Al8Co4Sc (I4/mmm) | PET-OMat-S (machine-learned potential) (remark: without LO-TO splitting) | highest optical phonon frequency at Γ: 416 cm^-1
gamma-AlTi (P4/mmm), +2% uniaxial strain along [100], other dimensions held | PBEsol (remark: without LO-TO splitting) | highest optical phonon frequency at Γ: 301 cm^-1
N2SiZn (P3m1), +3.6% biaxial strain in the (0001) plane | PET-OMAD-S (machine-learned potential) (remark: without LO-TO splitting) | highest optical phonon frequency at Γ: 929 cm^-1
As4Ge3 (P6_3/m) | r2SCAN (remark: without LO-TO splitting) | highest optical phonon frequency at Γ: 279 cm^-1
CsI6PtRb (F-43m) | PBE (remark: without LO-TO splitting) | highest optical phonon frequency at Γ: 176 cm^-1
K3NbO8 (I-42m) | PBE (remark: without LO-TO splitting) | highest optical phonon frequency at Γ: 883 cm^-1; vs experiment: highest zone-centre phonon = 840 cm⁻¹ (powder, room-temperature Raman)
IMgScSe2 (I-4m2), at 6 GPa | PET-OMAD-S+D3(BJ) (machine-learned potential) (remark: without LO-TO splitting) | highest optical phonon frequency at Γ: 361 cm^-1
Mo2S8SnTi (C2/m) | PBEsol (remark: without LO-TO splitting) | highest optical phonon frequency at Γ: 384 cm^-1